Computed values

Q: What does EAM (force field) give for WCu5 [P6322]?
A: The mean atomic volume is 12.5 Å³ per atom.

Q: What does PBEsol give for tetragonal ordered SrHf0.5Zr0.5O3 [P4/mmm] (at 2.5 GPa)?
A: The mean atomic volume is 13.7 Å³ per atom.

As measured, RuSn2 (I4/mcm) has a volume of 19.37 Å³/atom (diffraction).
Task: estimate the r2SCAN result for tetragonal RuSn2 [I4/mcm].
Answer: mean atomic volume 19.5 Å³ per atom

Q: What does LDA give for hexagonal Al2PBr [P-6m2] (at 8 GPa)?
A: The mean atomic volume is 20.8 Å³ per atom.

Task: estimate the PBEsol result for monoclinic HfZr2SiO8 [C2/m] (-1% uniaxial strain along [100]).
Answer: mean atomic volume 11.3 Å³ per atom

Q: What does r2SCAN give for orthorhombic Pd3Nb2Se8 [Pbam]?
A: The mean atomic volume is 23.4 Å³ per atom.

Task: estimate the SevenNet-0 (machine-learned potential) result for Cu2InAlO4 [C2/m] (-1% biaxial strain in the (001) plane).
Answer: mean atomic volume 12.1 Å³ per atom

Task: estimate the PET-OMat-S (machine-learned potential) result for trigonal Mg4CdCoO6 [P-3m1].
Answer: mean atomic volume 10.3 Å³ per atom

Q: What does rigid-ion Morse (force field) give for tetragonal ordered Ba0.5Sr0.5ZrO3 [P4/mmm] (at 2 GPa)?
A: The mean atomic volume is 14.4 Å³ per atom.

When SrCl2 (Fm-3m) is measured, the volume is 28.23 Å³/atom (diffraction).
Task: estimate the r2SCAN+D3(BJ) result for fluorite-type strontium chloride.
Answer: mean atomic volume 28.0 Å³ per atom

Q: What does PET-OMat-S (machine-learned potential) give for monoclinic Fe5Co2Ni3 [P2/m] (+2% uniaxial strain along [010])?
A: The mean atomic volume is 11.3 Å³ per atom.

Q: What does r2SCAN give for BaSrHf2O6 [Imm2] (at 20 GPa)?
A: The mean atomic volume is 12.8 Å³ per atom.